Simulation summary

crystal	symmetry	case	functional	remark	result	experiment
manganese iridium silicide Mn4IrSi7	I-4m2, tetragonal	-	GGA-PBE	-	magnetic moment per atom 0.0 μB per atom	-
CHf3N2	C2/m, monoclinic	-	PET-OMAD-S (machine-learned potential)	-	V/N 12 Å3/atom	-
indium aluminum phosphide InAl2P3	Imm2, orthorhombic	-	GGA-PBE	-	polycrystalline shear modulus in the Voigt-Reuss-Hill approximation 41.18 GPa; isotropic Young's modulus in the Voigt–Reuss–Hill (VRH) scheme 104.4 GPa	-
thallium cadmium chloride (TlCdCl3)	Pm-3m, cubic	-	PET-OMAD-S (machine-learned potential)	-	V/N 27 Å3/atom	TlCdCl3 (Pnma): volume = 26.44 Å³/atom (diffraction)
trigonal Te	P3121	-	r2SCAN+D4	-	lowest optical phonon frequency at Γ (imaginary shown as negative) 86.99 cm⁻¹	-
strontium lead molybdenum oxide Sr2PbMoO6	Fm-3m, cubic	-	SCAN	-	electron effective mass m* 1.72 mₑ	-
BrCl3LiNa3	Ima2, orthorhombic	-	GGA-PBE	-	electron effective mass m* 0.47 mₑ	-
hafnium tungsten oxide HfWO5	Pmn21, orthorhombic	at 2.5 GPa	GGA-PBE	-	theoretical band gap 0.9 eV	-
Cs2I2Ni3P2	Fmm2, orthorhombic	+0.5% biaxial strain in the (100) plane	GGA-PBEsol	doubtful	reciprocal of the direction-averaged inverse hole effective mass 4.180 mₑ	-
anatase TiO2	I41/amd	+3% biaxial strain in the (001) plane, other dimensions held	GW (G0W0@PBE)	-	theoretical band gap 3.3 eV	unstrained TiO2 (anatase, I41/amd): band gap = 3.2 eV (bulk)
α-bismuth monoiodide	-	+2.4% shear strain between [010] and [100]	r2SCAN+D3(BJ)	-	theoretical band gap 0.9 eV	BiI (C2/m): band gap = 0.17 eV (roughly, a direct gap, at 80 K, by angle-resolved photoemission, on a single crystal)
Ag2ZnTiO4	P-3m1	-	GGA-PBEsol	-	theoretical band gap 0.0 eV	-